| Compound | Space group | System | Theory | Remark | Result | measured |
|---|---|---|---|---|---|---|
| intermetallic NiBi<sub>2</sub> | C2/m, #12 | +2.4% uniaxial strain along [001] | SCAN | - | electronic density of states near the Fermi level (within about 0.2 eV) 0.470 states/eV per atom | - |
| iridium tin selenide (IrSnSe<sub>4</sub>) | C2/m, #12 | +0.8% biaxial strain in the (100) plane | vdW-DF-cx | - | electronic density of states near the Fermi level (within about 0.2 eV) 0.630 states/eV per atom; strain energy 1.250 meV atom⁻¹; mean in-plane stress σ<sub>∥</sub> (positive = tensile) 1.085 GPa | - |
| intermetallic BaAg<sub>2</sub>Al | R-3m, #166 | on the lattice of BaCu2Al | DFT-LDA | - | electronic density of states near the Fermi level (within about 0.2 eV) 0.494 states/eV per atom; average band velocity magnitude at E<sub>F</sub> 6.242 10⁵ m/s | - |
| B2 CoGa | - | - | OFR2 | - | electronic density of states near the Fermi level (within about 0.2 eV) 0.677 states/eV per atom; average band velocity magnitude at E<sub>F</sub> 2.601 10⁵ m/s | - |
| Ir2Ni | P-3m1 | -2% uniaxial strain along [11-20] | HISS | - | electronic density of states near the Fermi level (within about 0.2 eV) 0.426 states/eV per atom; spin polarisation of the electronic states near the Fermi level 11.11 %; largest atomic spin magnetic moment 1.367 Bohr magnetons; strain energy 9.469 meV atom⁻¹; axial stress under uniaxial loading (tensile positive) -11.82 GPa | - |
| Al<sub>5</sub>N<sub>2</sub>As<sub>3</sub> | R3m, #160 | - | r2SCAN-L | - | electronic density of states near the Fermi level (within about 0.2 eV) 0.068 states/eV per atom | - |
| Sr2Co3Ge | R-3m | - | r²SCAN | doubtful: it relaxed to a cell whose proportions differ from the given one's by over 8% | electronic density of states near the Fermi level (within about 0.2 eV) 0.595 states/eV per atom; spin polarisation of the electronic states near the Fermi level -71.62 %; G<sub>VRH</sub> 21.39 GPa; Young's modulus (Voigt–Reuss–Hill average) 57.34 GPa; C<sub>11</sub> 126.7 GPa; C<sub>12</sub> 49.98 GPa | - |
| intermetallic TaVMoRu | P4mm, #99 | +1.5% biaxial strain in the (100) plane | r2SCAN-L | - | electronic density of states near the Fermi level (within about 0.2 eV) 0.450 states/eV per atom; average band velocity magnitude at E<sub>F</sub> 3.481 10⁵ m/s; strain energy 9.682 meV atom⁻¹; mean in-plane stress σ<sub>∥</sub> (positive = tensile) 6.844 GPa | - |
| intermetallic BaPtAlSn<sub>2</sub> | Imm2, #44 | on the lattice of BaPtInSn2 | DFT-LDA | - | electronic density of states near the Fermi level (within about 0.2 eV) 0.420 states/eV per atom | - |
| intermetallic TiZn<sub>2</sub>Ga | P4/mmm, #123 | on the lattice of VZn2Ga | vdW-DF2 | - | electronic density of states near the Fermi level (within about 0.2 eV) 0.409 states/eV per atom; average band velocity magnitude at E<sub>F</sub> 4.820 10⁵ m/s | - |
| V5Ru | Cmmm | +0.75% biaxial strain in the (100) plane | HISS+SOC | - | electronic density of states near the Fermi level (within about 0.2 eV) 0.592 states/eV per atom; strain energy 1.239 meV atom⁻¹; mean in-plane stress σ<sub>∥</sub> (positive = tensile) 1.942 GPa | - |
| MnFe | Cmmm | - | r²SCAN | doubtful: it relaxed to a cell whose proportions differ from the given one's by over 8% | electronic density of states near the Fermi level (within about 0.2 eV) 0.665 states/eV per atom; spin polarisation of the electronic states near the Fermi level -10.55 %; largest atomic spin magnetic moment 3.535 Bohr magnetons | - |
| intermetallic VPd | P4/nmm, #129 | - | GGA-PBEsol | - | electronic density of states near the Fermi level (within about 0.2 eV) 1.006 states/eV per atom; C<sub>11</sub> 208.6 GPa; C<sub>12</sub> 236.1 GPa; C<sub>13</sub> 185.3 GPa; C<sub>33</sub> 234.7 GPa; C<sub>44</sub> 84.85 GPa | - |
| intermetallic Ag<sub>3</sub>In | I4/mmm, #139 | - | WC | - | electronic density of states near the Fermi level (within about 0.2 eV) 0.296 states/eV per atom; average band velocity magnitude at E<sub>F</sub> 12.61 10⁵ m/s | - |
| Ti<sub>3</sub>Au<sub>2</sub>NiInAl<sub>2</sub> | Amm2, #38 | - | GGA-PBEsol | - | electronic density of states near the Fermi level (within about 0.2 eV) 0.826 states/eV per atom; G<sub>VRH</sub> 55.08 GPa; Young's modulus (Voigt–Reuss–Hill average) 146.2 GPa; Poisson's ratio (Voigt–Reuss–Hill average) 0.327; speed of sound (longitudinal, polycrystalline) 4.921 km/s; v<sub>t</sub> (polycrystal) 2.496 km/s | - |
| Sn2Pb3Si3 | Cmm2 | -0.5% biaxial strain in the (001) plane | r²SCAN | - | electronic density of states near the Fermi level (within about 0.2 eV) 0.119 states/eV per atom; strain energy 0.335 meV atom⁻¹; mean in-plane stress σ<sub>∥</sub> (positive = tensile) -0.358 GPa | - |
| intermetallic MgTiZnGa | Pmmm, #47 | - | HSE | - | electronic density of states near the Fermi level (within about 0.2 eV) 0.338 states/eV per atom; average band velocity magnitude at E<sub>F</sub> 5.624 10⁵ m/s; G<sub>VRH</sub> 62.80 GPa; Young's modulus (Voigt–Reuss–Hill average) 153.2 GPa; Poisson's ratio (Voigt–Reuss–Hill average) 0.220; speed of sound (longitudinal, polycrystalline) 5.734 km/s | - |
| CrB-type VB | - | - | revTPSS | - | electronic density of states near the Fermi level (within about 0.2 eV) 0.295 states/eV per atom; average band velocity magnitude at E<sub>F</sub> 4.045 10⁵ m/s | - |
| calcium lanthanum chromium oxide (CaLa<sub>2</sub>CrO<sub>6</sub>) | R-3, #148 | - | GGA-PBEsol | - | electronic density of states near the Fermi level (within about 0.2 eV) 0.574 states/eV per atom; spin polarisation of the electronic states near the Fermi level 100 %; largest atomic spin magnetic moment 1.693 Bohr magnetons | - |
| W | - | -0.5% uniaxial strain along [111] | GGA-PBEsol | - | electronic density of states near the Fermi level (within about 0.2 eV) 0.461 states/eV per atom; average band velocity magnitude at E<sub>F</sub> 8.221 10⁵ m/s; ħω_p (directional average) 7.842 eV; Drude plasma frequency for light polarized in the basal plane 7.829 eV; ħω_p,c 7.869 eV; direction-averaged resistivity scaling figure of merit (ρ<sub>0λ</sub>) 7.845 10⁻¹⁶ Ω m² | W (Im-3m): product of resistivity and mean free path = 10.1 10⁻¹⁶ Ω m² (film, by Fuchs' model, Fuchs-Sondheimer fit of resistivity against thickness); unstrained W (Im-3m): plasma energy = 6.41 eV (Drude fit by eye to infrared optical constants), plasma energy = 6.4 eV |
| Mo3Ir | Pm-3n | at 7.5 GPa | r²SCAN | - | electronic density of states near the Fermi level (within about 0.2 eV) 1.006 states/eV per atom | - |
| AuZn5 | P-62m | -1.5% biaxial strain in the (0001) plane | BEEF-vdW | - | electronic density of states near the Fermi level (within about 0.2 eV) 0.249 states/eV per atom; strain energy 1.956 meV atom⁻¹; mean in-plane stress σ<sub>∥</sub> (positive = tensile) -0.962 GPa | - |
| CTe | P213 | - | rev-vdW-DF2 | doubtful | electronic density of states near the Fermi level (within about 0.2 eV) 0.350 states/eV per atom | - |
| intermetallic Ta<sub>4</sub>CuAl<sub>3</sub> | P3m1, #156 | - | HISS+SOC | - | electronic density of states near the Fermi level (within about 0.2 eV) 0.589 states/eV per atom | - |
| intermetallic FeRhAl<sub>2</sub> | P4/mmm, #123 | - | r2SCAN+SOC | - | electronic density of states near the Fermi level (within about 0.2 eV) 0.605 states/eV per atom; largest atomic spin magnetic moment 0.483 Bohr magnetons; magnitude of the largest atomic orbital magnetic moment 0.025 Bohr magnetons | - |
| Zr₂SSeTe₂ | P3m1 | - | vdW-DF-cx | - | electronic density of states near the Fermi level (within about 0.2 eV) 0.223 states/eV per atom | - |
| GeSc<sub>2</sub>STe<sub>3</sub> | R3m, #160 | +0.5% biaxial strain in the (0001) plane | OFR2 | - | electronic density of states near the Fermi level (within about 0.2 eV) 0.259 states/eV per atom | - |
| intermetallic CuNiZn<sub>2</sub> | P4/mmm, #123 | - | r²SCAN | - | electronic density of states near the Fermi level (within about 0.2 eV) 0.384 states/eV per atom; average band velocity magnitude at E<sub>F</sub> 6.975 10⁵ m/s | - |
| hexagonal close-packed Ni | - | - | vdW-DF-C09 | - | electronic density of states near the Fermi level (within about 0.2 eV) 1.995 states/eV per atom; average band velocity magnitude at E<sub>F</sub> 1.990 10⁵ m/s; spin polarisation of the electronic states near the Fermi level -82.92 %; largest atomic spin magnetic moment 0.644 Bohr magnetons | Ni (fcc, Fm-3m): ordered moment = 0.6 μB (for Ni, 0 K, neutron diffraction) |
| intermetallic Pd<sub>3</sub>Cu | I4/mmm, #139 | - | MGGAC | doubtful: the average over energy may be far from the value at the Fermi level itself, and can even change the other way | electronic density of states near the Fermi level (within about 0.2 eV) 1.248 states/eV per atom | - |
| LaAgMgCd4 | P4/mmm | - | WC | - | electronic density of states near the Fermi level (within about 0.2 eV) 0.727 states/eV per atom | - |
| yttrium zirconium scandium phosphide (Y<sub>2</sub>ZrScP<sub>2</sub>) | Immm, #71 | -1.6% biaxial strain in the (001) plane | r2SCAN+D3(BJ) | - | electronic density of states near the Fermi level (within about 0.2 eV) 0.986 states/eV per atom; strain energy 6.577 meV atom⁻¹; mean in-plane stress σ<sub>∥</sub> (positive = tensile) -3.314 GPa | - |